Calculated properties

TaIr3Au2 [P-3m1, no. 164] was studied in r2SCAN meta-GGA, where its elastic shear modulus equals 88.5 GPa and its elastic modulus (E) equals 237 GPa.
Within r2SCAN meta-GGA, YAg6F12 [R-3, no. 148] is found to have an E_form of -1.90 eV/atom.
Within r2SCAN+rVV10, Cs2LiAlAs2 [Ibam] is found to have an atomic volume of 28.4 Å³/atom.
Within r2SCAN+rVV10, SbS [C2/c, no. 15] is found to have a Wulff-averaged surface energy of 0.19 J m-2, a fraction of the Wulff shape covered by the predominant {hkl} family of 41 %, a flatness of the Wulff polyhedron of 1.11, an elongation of the equilibrium crystal shape of 1.15, a particle sphericity from the Wulff construction of 0.93 and an E_form (5 nm NP) of -0.194 eV/atom.
RbVF6 [R-3] was studied in HSE06 hybrid DFT, where its calculated E_g (direct) equals 5.18 eV.
Within r2SCAN+rVV10, the (100) surface of Ge2TeSe [C2/m] is found to have a surface energy σ of 0.15 J m-2.
ScNbGe2 [Pmn21] was studied in r2SCAN+rVV10, where its elastic shear modulus equals 79 GPa and its elastic modulus (E) equals 198 GPa.
Ta2Mn2SiP [Pmc2_1, no. 26] was studied in r2SCAN+rVV10, where its mass density equals 10.91 g/cm3, its ΔE vs. competing phases equals -12 meV atom⁻¹, its cohesive energy equals 6.05 eV/atom and its D(E_F) equals 0.36 per eV per atom.
Within DFT (PBEsol), Ca3Ag8BeV16O48 [P1, no. 1] is found to have a total magnetic moment per atom of 0.00 μ_B/atom.
Within r2SCAN0, Ba35ZnO36 [P3m1, no. 156] is found to have a total magnetic moment per atom of 0.00 μ_B/atom.
Within r2SCAN+rVV10, AcTe3 [Cmcm] is found to have an exfoliation energy per unit area of 21.2 meV/Å^2.
In the lab, CsGaS2 (C2/c) shows a volume of 30.83 Å³/atom (diffraction). Within HSE06 hybrid DFT, CsGaS2-mC16 is found to have an atomic volume of 32.5 Å³/atom.
RbGaO2 [I-42d, no. 122] was studied in HSE06 hybrid DFT, where its calculated E_g (direct) equals 4.85 eV, its calculated band gap including spin-orbit coupling equals 4.81 eV, its mass density equals 4.74 g/cm3 and its ΔE vs. competing phases equals -92 meV atom⁻¹.
La2Ti3O9 [I23] was studied in r2SCAN meta-GGA, where its E_form equals -3.47 eV/atom.
In experiments on KNiPO4 (Pna21), the volume is 14.12 Å³/atom (diffraction). KNiPO4 (potassium nickel phosphate) [Pna2_1, no. 33] was studied in r2SCAN+U, where its atomic volume equals 14.0 Å³/atom.
Within r2SCAN meta-GGA, the (001) surface of RhSn4 [I41/acd] is found to have a surface energy σ of 0.57 J m-2.
Within r2SCAN meta-GGA, the (0 0 1) facet of IrSiTe [P2_1/c, no. 14] is found to have a surface energy σ of 1.15 J m-2.
Zr4InC2 [P6_3/mmc, no. 194] was studied in r2SCAN meta-GGA, where its atomic volume equals 17.9 Å³/atom.
ThGeO [Cmcm, no. 63] was studied in r2SCAN meta-GGA, where its E_form equals -2.44 eV/atom.
Experiment gives LaCo5 (P6/mmm) a saturation moment per atom of 1.22 μB. Within r2SCAN meta-GGA, CaCu5-type LaCo5 is found to have a total magnetic moment per atom of 1.31 μ_B/atom.
TiPt5Ga [P4/mmm, no. 123] was studied in r2SCAN meta-GGA, where its elastic shear modulus equals 98 GPa and its elastic modulus (E) equals 255 GPa.
Mg3Pd4Si [P4/mmm, no. 123] was studied in r2SCAN meta-GGA, where its elastic shear modulus equals 37 GPa and its elastic modulus (E) equals 100 GPa.
Zr3Pd2N2 [R-3m] was studied in DFT (PBEsol), where its calculated band-gap energy equals 0.00 eV.
NaMn11Ge11O33(CO3) [P1, no. 1] was studied in HSE06 hybrid DFT, where its mass density equals 4.55 g/cm3.
Within r2SCAN meta-GGA, CuMgSi2O6 [P2_1/c, no. 14] is found to have a total magnetic moment per atom of 0.00 μ_B/atom.
RbHfZr2TaN5 [P3m1, no. 156] was studied in r2SCAN meta-GGA, where its atomic volume equals 13.1 Å³/atom.
Within DD-RSH-CAM with spin-orbit coupling, Ti2OsIr2Ge2 [R3m, no. 160] is found to have a calculated band-gap energy of 0.90 eV.
CaRhO3 [Pnma, no. 62] was studied in r2SCAN meta-GGA, where its E_form equals -1.92 eV/atom.
The (3 1 -2) facet of eta2-CuAl [C2/m, no. 12] was studied in r2SCAN meta-GGA, where its vacuum work function equals 4.36 eV.
NaRh5P3 [Cmcm] was studied in r2SCAN meta-GGA, where its mass density equals 7.44 g/cm3, its ΔE vs. competing phases equals 217 meV atom⁻¹, its cohesive energy equals 4.88 eV/atom and its D(E_F) equals 0.60 per eV per atom.
ZnB6N6 [P-62m, no. 189] was studied in r2SCAN meta-GGA, where its E_form equals -1.19 eV/atom.
TaIrSn [F-43m] was studied in HSE06 hybrid DFT, where its atomic volume equals 19.6 Å³/atom.